DFT results

## NdFeNi4 (space group P-6m2)
PBEsol results
magnetic moment per atom: 1.10 Bohr magnetons per atom
experiment: NdFeNi4 (alloy, P6/mmm): saturation moment per atom = 1.217 μB (4.2 K, magnetization)

## Ta2W2MoN5 (space group C2), at 6 GPa
PET-OMat-S (machine-learned potential) results
V/N: 10.4 Å3/atom

## Zn3GeO4 (space group R3m)
rev-vdW-DF2 results
V/N: 12.5 Å3/atom

## IrCo3GeSi3 (space group R3), external pressure of 10 GPa
SevenNet-l3i5 (machine-learned potential) results
remark: without LO-TO splitting
ω_max(Γ): 424 cm⁻¹

## RuPtAg2Al8 (space group C2), fixed RuPtCu2Al8 cell
PBE results
average nearest-neighbor distance: 2.565 angstrom
mean distance between the silver site and the 10 closest atoms: 2.601 angstrom

## ZrTi3Si4 (space group Pm)
PBE results
enthalpy of formation: -0.79 eV atom⁻¹

## BaZnF2Cl2 (space group R-3m)
PBEsol results
mass per unit volume: 3.743 g cm⁻³
average nearest-neighbor distance: 2.300 angstrom
length of lattice vector a: 5.154 angstrom
c-axis length: 18.03 angstrom
mean distance between the zinc site and the 2 closest atoms: 2.128 angstrom

## HfSiC2 (space group P63mc)
LDA results
V/N: 12.7 Å3/atom

## Sn3GeO4 (space group Cm)
GLLB-SC results
remark: doubtful: the cell's symmetry or starting geometry may have kept it from a lower structure
hole eff. mass (directional harmonic avg.): 1.086 m₀

## ScGaAl2N4 (space group P3m1), -0.5% biaxial strain in the (0001) plane
PBEsol results
V/N: 11.5 Å3/atom

## InBSb2 (space group P3m1)
PET-OMat-S (machine-learned potential) results
C44: 17.65 GPa

## LuNbO4 (space group P-4m2), at 12 GPa
PET-OMat-S (machine-learned potential) results
V/N: 10.7 Å3/atom

## Cu6TaNbTe8 (space group P-42m), (110)-plane biaxial strain: +0.8%
PET-MAD-S 1.6 (machine-learned potential) results
strain energy per atom: 0.723 meV/atom
average of the two in-plane principal stresses (tension taken as positive): 0.521 GPa

## cubic Mn3Ga (space group Fm-3m), spins ferromagnetic
WC results
mean density of states in a window of roughly ±0.4 eV centred on EF: 1.295 states/eV per atom
spin polarisation near the Fermi level: 11.77 %
maximum local spin moment: 1.247 Bohr magnetons
experiment: Mn3Ga (D0_22, I4/mmm): ordered moment = 3.29 μB (for Mn, 2b site, total magnitude, tilted 21 deg from c-axis, neutron diffraction)

## Zr2SnPtTe8, isolated sheet
PW91 results
work function φ: 4.76 eV

## GeSb2S4 (space group R3m)
rev-vdW-DF2 results
V/N: 23.2 Å3/atom

## rock-salt BaSe (space group Fm-3m)
GW (G0W0@LDA) results
calculated electronic band gap: 2.83 eV
experiment: band gap = 3.42 eV (NaCl type, single crystal, 2 K, indirect, X conduction band to Γ valence band)

## Pd2Se3S (space group P21), +1% uniaxial strain along [010], other dimensions held
rev-vdW-DF2 results
average nearest-neighbor distance: 2.362 angstrom
minimum first-shell distance around S: 2.284 angstrom
maximum first-shell bond length around sulfur: 2.388 angstrom

## Hg2CuSn (space group Fm-3m)
PET-OMat-S (machine-learned potential) results
lowest q = 0 optical phonon frequency ν_opt (minus sign if imaginary): -56.11 cm⁻¹

## zincblende BaS
PET-OMAD-S (machine-learned potential) results
enthalpy of formation: -1.83 eV atom⁻¹
experiment: BaS (NaCl type, Fm-3m): formation enthalpy = -443.5 kJ/mol (298 K)

## BaGaGeH (space group P3m1)
PBEsol results
mass per unit volume: 5.624 g cm⁻³
length of lattice vector a: 4.325 angstrom
c-axis length: 5.116 angstrom
mean distance between the barium site and the 3 closest atoms: 2.554 angstrom
experiment: a = 4.334, c = 5.189 Å (diffraction)

## Hf3ReS8 (space group P-6m2)
PBE+D3(BJ) results
enthalpy of formation: -1.19 eV atom⁻¹

## Mn2Co2OF6 (space group Fd-3m)
r²SCAN results
maximum local spin moment: 4.640 Bohr magnetons

## rutile SnO2 (space group P42/mnm)
HSE06 results
calculated minimum direct band gap: 2.303 eV
experiment: band gap = 3.6 eV (bulk)

## L12 Au3Cu, +2% [001] uniaxial strain
PBEsol results
V/N: 15.7 Å3/atom
experiment: unstrained Au3Cu (Pm-3m): volume = 15.58 Å³/atom (diffraction)

## Pb7Se6Te (space group C2/m)
HSE06 results
calculated electronic band gap: 0.75 eV

## Ge6Si5C (space group P3m1)
PET-MAD-S 1.6 (machine-learned potential) results
bulk elastic modulus: 86 GPa

## CdZnSe2 (space group R3m), +1% biaxial strain in the (0001) plane
LDA results
V/N: 24.7 Å3/atom

## TiMo3Te8 (space group P-6m2)
optB88-vdW results
mean density of states in a window of roughly ±0.4 eV centred on EF: 0.266 states/eV per atom

## TiSi2C3 (space group P3m1), +2% [0001] uniaxial strain
PBE results
strain averaged over the two transverse directions: -0.345 %

## BiSbSeTe2 (space group R3m)
HSE06 results
calculated minimum direct band gap: 0.235 eV

## Ca2AsBr (space group P-6m2)
r²SCAN results
calculated minimum direct band gap: 1.711 eV